## Mn2Sn3O8 (#186)
r2SCAN+U results
average volume per atom: 12.8 Å³ per atom

## Bi2MgO6 (P42/mnm)
DFT (r2SCAN) results
average volume per atom: 12.7 Å³ per atom

## Cs2NaYCl6 (Fm-3m)
r2SCAN+rVV10 results
average volume per atom: 30.1 Å³ per atom
observed: volume = 30.97 Å³/atom (diffraction)

## Pb3In4O12 (#2)
r2SCAN+rVV10 results
average volume per atom: 12.9 Å³ per atom